Calculated properties

Q: What does DD-r2SCANH with spin-orbit coupling give for ordered RuGe0.25Si0.75 (R3)?
A: The DD-r²SCANH Eg(min. direct) − Eg(fundamental) is 0.12 eV.

Task: estimate the HSE06 result for BeSi30N40 (Pm).
Answer: theoretical Eg 4.0 eV

Task: estimate the r²SCAN result for Ti2W11Al (Cmmm) (no spin).
Answer: V/N 16 Å^3/atom

Q: What does r2SCAN+rVV10 give for HgBeTe2 (I-42d)?
A: The ΔEf is -0.3 eV atom⁻¹.

Q: What does r²SCAN give for the Cd2Al2O5 (110) surface (Ima2)?
A: The γ_surf is 1.3 J/m2.

Q: What does r2SCAN+rVV10 give for Mg2RhGa (Fm-3m)?
A: The ΔEf is -0.3 eV atom⁻¹.

Task: estimate the r²SCAN result for the ZnBeSi2N4 (010) surface (Pc).
Answer: ionization energy 5.7 eV

Task: estimate the r²SCAN result for the Y2RuAl (310) surface (Fm-3m).
Answer: E_vac − EF 3.5 eV

Task: estimate the r²SCAN result for Ca2DyTaO6 (R3).
Answer: high-frequency dielectric constant 3.78, minimum optical phonon frequency at q = 0 122 cm⁻¹ and wavenumber of the highest vibrational mode at the Brillouin zone center with TO–LO splitting 742 cm⁻¹

Task: estimate the r2SCAN+rVV10 result for TlPSeS2 (Immm).
Answer: net spin moment 0.0 μ_B/atom

Task: estimate the r²SCAN result for OsZnSi (Fdd2).
Answer: shear modulus 102 GPa and Young modulus 267 GPa

Task: estimate the the study of adsorption in the RPA (on RPBE's orbitals and structures) result for the ThPd3 (0001) surface (P63/mmc).
Answer: RPA site-preference energy of CO (top minus best other site) 0.03 eV

Q: What does r2SCAN+U give for FeCr(PO4)2 (C2/m)?
A: The OER overpotential is 0.58 V, the Gibbs free energy change for converting adsorbed OH to adsorbed O is 1.03 eV, the free energy of adsorption ΔG_ads of OH is 1.12 eV and the absolute deviation of ΔG_O − ΔG_OH from 1.6 eV is 0.57 eV.

Task: estimate the r²SCAN result for MnB4 (Pnnm).
Answer: bulk modulus 280 GPa
When MnB4 (monoclinic, Peierls-distorted, P21/c) is measured, the bulk modulus is 254 GPa (synchrotron powder X-ray diffraction in diamond anvil cell).

Task: estimate the r²SCAN result for the (310) surface of TiTaVCo3Sn2Bi (Cm) (no spin) (remark: may be polar).
Answer: γ_surf 2.1 J/m2

Q: What does r²SCAN give for the Zr3AlGe2Si3 (130) surface (Cmcm)?
A: The γ_surf is 1.7 J/m2.

Task: estimate the r2SCAN, harmonic result for Ca2PbSnSi2O10 (P-1).
Answer: min. optical phonon freq. at Γ (DFT-r2SCAN, neg. if imag.) 100 cm⁻¹, r2SCAN wavenumber of the highest optical mode at Γ excluding the non-analytical term 937 cm⁻¹, lowest cell-doubling phonon frequency (r2SCAN, negative if imaginary) 46 cm⁻¹, most negative vibrational frequency with the r2SCAN meta-GGA (0 if all frequencies are real) 0 cm⁻¹, max. phonon freq. (r2SCAN) 1014 cm⁻¹ and average phonon frequency ⟨ω⟩ calculated with r2SCAN 413 cm⁻¹

Task: estimate the r²SCAN result for MgTi3CN3 (Pm-3m).
Answer: net spin moment 0.0 μ_B/atom

Task: estimate the r²SCAN result for the Ni3SnN (110) surface (Pm-3m) (no spin).
Answer: γ_surf 0.9 J/m2

Task: estimate the r²SCAN result for Mg2Fe3Ni9P7 (P21/m).
Answer: bulk modulus 165 GPa

Q: What does GGA-PBEsol give for Zr3InC2Sb (R3m)?
A: The ΔEf is -0.7 eV atom⁻¹.

Task: estimate the r²SCAN result for the SrRuGe3 (100) surface (I4mm) (remark: on (100), with the saddle 0.73 eV below the gas).
Answer: H2 dissociation barrier starting from the gas-phase molecule at the r2SCAN level 0 eV

Q: What does r²SCAN give for Ba2Nb2O5N (P4/mmm)?
A: The shear modulus is 112 GPa and the Young modulus is 279 GPa.

Task: estimate the r²SCAN result for LiRh6In5 (Immm).
Answer: V/N 16 Å^3/atom